## Al₄NAs₃ in Amm2, no. 38
SevenNet-0 (machine-learned potential) results
mean atomic volume: 19.4 Å³ per atom

## half-Heusler CoNbSb in F-43m
LDA results
mean atomic volume: 16.7 Å³ per atom

## Ba₂Ga₃Si in P6/mmm, no. 191
HSE06 results
mean atomic volume: 28.0 Å³ per atom

## L12 Mn₃Ge in Pm3̄m, no. 221, +1.2% [001] uniaxial strain
LAK results
remark: doubtful
mean atomic volume: 16.0 Å³ per atom

## Cu₂TlBSe₄ in I4̄, no. 82
SG4 results
mean atomic volume: 20.5 Å³ per atom

## AgInS₂ in P3m1, no. 156
PET-OMAD-S (machine-learned potential) results
mean atomic volume: 21.1 Å³ per atom
lab value: AgInS2 (R-3m): volume = 19.76 Å³/atom (diffraction)

## La₃Mg₂Ga in P3̄m1, no. 164
HSE06 results
mean atomic volume: 29.6 Å³ per atom

## Zn₂TiO₄ in P3̄m1, no. 164
r2SCAN+rVV10 results
mean atomic volume: 11.3 Å³ per atom
lab value: Zn2TiO4 (P4322): volume = 10.81 Å³/atom (diffraction)